Compound; Symmetry; Case; Theory; Remark; Result; expt.
NiTi2S2Se2; Cm, no. 8; -; GFN1-xTB (tight binding); doubtful: it relaxed to a cell whose proportions differ from the given one's by over 8%; lowest ω_opt(Γ) (< 0 if imaginary) 92.81 1/cm; -
HfGeO4; Cmmm, no. 65; biaxially strained by -1% in the (001) plane; DFT (LDA); -; "lowest ω_opt(Γ) (< 0 if imaginary) 111.7 1/cm; average electronic part of the relative permittivity 4.625; static refractive index n(0) averaged over directions 2.151"; -
argutite (GeO2); -; pressurized to 10 GPa; DFT-PBE; -; "lowest ω_opt(Γ) (< 0 if imaginary) 131.6 1/cm; average electronic part of the relative permittivity 4.368; static refractive index n(0) averaged over directions 2.090; Δn (ne − no) 0.079"; "GeO2 (P42/mnm) at ambient pressure: electronic permittivity 4.1 (in the basal plane); GeO2 (crystalline, 6-coordinated Ge, P42/mnm) at ambient pressure: refractive index 2.016 (at 589 nm, mean over crystal directions if anisotropic); GeO2 (hexagonal, P3121) at ambient pressure: size of the birefringence 0.04"
hexagonal WC; -; -; DFT (r2SCAN); -; lowest ω_opt(Γ) (< 0 if imaginary) 565.0 1/cm; -
NaHF2; R-3m, no. 166; ε_[0001] = -1.2%, uniaxial; PBE+D3(BJ); doubtful; lowest ω_opt(Γ) (< 0 if imaginary) 159.8 1/cm; -
MnCo4Ni3; P-4m2, no. 115; -; PET-OMat-S (machine-learned potential); -; lowest ω_opt(Γ) (< 0 if imaginary) 146.0 1/cm; -
TiO2; P42/nmc, no. 137; pressurized to 8 GPa; DFT-PBEsol; -; lowest ω_opt(Γ) (< 0 if imaginary) -116.9 1/cm; -
CuPt-ordered GaInAs2; R3m; -; DFT (r2SCAN); -; lowest ω_opt(Γ) (< 0 if imaginary) 52.44 1/cm; -
Sc2SeTe2; -; 2D sheet; DFT-PBEsol; -; lowest ω_opt(Γ) (< 0 if imaginary) 51.43 1/cm; -
Ni4SeTe3; P-6m2; -; MACE-MPA-0 (machine-learned potential); -; lowest ω_opt(Γ) (< 0 if imaginary) 41.66 1/cm; -
PbLi2Sn; Fm-3m; -; DFT-PBE; -; lowest ω_opt(Γ) (< 0 if imaginary) -25.06 1/cm; -
2H-WSSe; P63mc; +2% biaxial strain in the (0001) plane; rev-vdW-DF2; -; lowest ω_opt(Γ) (< 0 if imaginary) 23.10 1/cm; -
Ti3VWC5; R3m; -; PET-OMat-S (machine-learned potential); -; lowest ω_opt(Γ) (< 0 if imaginary) 87.36 1/cm; -
SnO; Pmn21, no. 31; ε_[001] = +1%, uniaxial; PBE+D3(BJ); -; lowest ω_opt(Γ) (< 0 if imaginary) 95.85 1/cm; -
Pb3Si; P-4m2; -; DFT (LDA); -; lowest ω_opt(Γ) (< 0 if imaginary) 23.15 1/cm; -
SnCSi6; R3m, no. 160; -; GFN1-xTB (tight binding); -; lowest ω_opt(Γ) (< 0 if imaginary) 67.67 1/cm; -